First-principles data

Task: estimate the PBE+D3 result for rock-salt LaP [Fm-3m] (+1.2% shear strain between [110] and [001]).
Answer: E_strain 0.382 meV/atom and shear stress 0.373 GPa

Q: What does vdW-DF give for Ag₂PdAl [F-43m]?
A: The average DOS within approximately ±0.2 eV of the Fermi level is 0.340 states/eV per atom and the average Fermi velocity is 11.15 10⁵ m/s.

Task: estimate the MACE-MPA-0+D3(BJ) (machine-learned potential) result for ordered Cd₀.₇₅Hg₀.₂₅S [P3m1] ([11-20] axis strained uniaxially by +1%).
Answer: cell volume per atom 26 Å³/atom

Q: What does MEAM (force field) give for MnCoNi₆ [P4/mmm] ([001] axis strained uniaxially by +1%)?
A: The cell volume per atom is 11 Å³/atom.

Task: estimate the PBEsol result for TlSe-type thallium indium ditelluride [I4/mcm] (same cell size and shape as TlInSe₂).
Answer: average DOS within approximately ±0.2 eV of the Fermi level 0.060 states/eV per atom

Q: What does PBE give for ordered CdS₀.₇₅Se₀.₂₅ [R3m]?
A: The calculated lowest direct bandgap is 0.670 eV.

Task: estimate the r2SCAN result for Mg2ZnO3 [P-6m2] (-1% biaxial strain in the (0001) plane).
Answer: cell volume per atom 11 Å³/atom

Task: estimate the LDA result for VPtSi [F-43m].
Answer: average DOS within approximately ±0.2 eV of the Fermi level 0.866 states/eV per atom, average Fermi velocity 1.741 10⁵ m/s, spin polarization around the Fermi energy 84.61 % and largest on-site spin moment 0.879 μB

Task: estimate the PBE+D3(BJ) result for tetradymite-type Sb₂SeTe₂.
Answer: cell volume per atom 30 Å³/atom
When it is measured, the volume is 30.32 Å³/atom (302 K, diffraction).

Task: estimate the HSE06 result for TiAsCl [P3m1].
Answer: calculated bandgap energy 1.2 eV

Q: What does r2SCAN give for ScPb₂TaO₆ [Amm2]?
A: The mass per unit volume is 8.805 g cm⁻³, the average nearest-neighbor distance is 2.044 Å, the cell length a is 8.122 Å, the length of lattice vector b is 5.808 Å, the c lattice constant is 5.888 Å and the mean distance d_avg of the 4 nearest atoms from the Ta site is 1.926 Å.

Q: What does PBEsol give for MgCdZn₄O₆ [P3m1]?
A: The harmonic average of the effective mass of holes over crystal directions is 0.557 m₀, the VRH shear modulus G is 34.16 GPa, the E_VRH is 94.27 GPa, the single-crystal elastic constant C11 is 178.4 GPa and the single-crystal elastic constant C12 is 106.9 GPa.

Q: What does optB88-vdW give for MnPtNi₆ [P4/mmm]?
A: The cell volume per atom is 12 Å³/atom.

Task: estimate the SevenNet-0 (machine-learned potential) result for Be₃ZnO₃Se [Pm].
Answer: VRH shear modulus G 34.30 GPa and E_VRH 90.74 GPa

Task: estimate the PBE result for Mg3Hg2ZnSe6 [P3m1].
Answer: harmonic average of the effective mass of holes over crystal directions 0.257 m₀, VRH shear modulus G 15.48 GPa, E_VRH 41.68 GPa, single-crystal elastic constant C11 66.28 GPa and single-crystal elastic constant C12 36.53 GPa

Task: estimate the LDA result for thortveitite-type indium disilicate.
Answer: E_f -2.5 eV/atom

Q: What does revPBE+D3(BJ) give for ordered Mg₀.₇₅Zn₀.₂₅O [P4/mmm] ([001] axis strained uniaxially by -3%)?
A: The calculated bandgap energy is 3.1 eV.

Task: estimate the SevenNet-0 (machine-learned potential) result for KCuVN2 [P-4m2] (-2% uniaxial strain along [110]).
Answer: cell volume per atom 15 Å³/atom

Q: What does r2SCAN give for a two-dimensional crystal of ordered Zr₀.₅Hf₀.₅PCl (remark: doubtful)?
A: The electron affinity χ is 4.6 eV.

Task: estimate the SevenNet-l3i5 (machine-learned potential) result for Cs₂NaAlH₆ [Fm-3m].
Answer: cell volume per atom 16 Å³/atom

Task: estimate the PET-OMat-S (machine-learned potential) result for PdNiGe2 [P21/m] (remark: without LO-TO splitting).
Answer: top zone-centre optical mode 246 cm^-1

Task: estimate the PBE result for ordered Cd₀.₇₅Zn₀.₂₅Se [P2₁] ([001] axis strained uniaxially by +1%).
Answer: harmonic average of the effective mass of holes over crystal directions 0.218 m₀, E_strain 0.362 meV/atom and σ (uniaxial, tension positive) 0.421 GPa

Task: estimate the PBEsol result for PdFe₂ [P-3m1].
Answer: E_f 0.1 eV/atom

Q: What does PBE give for InGaAlN₃ [Cc]?
A: The E_f is -0.6 eV/atom.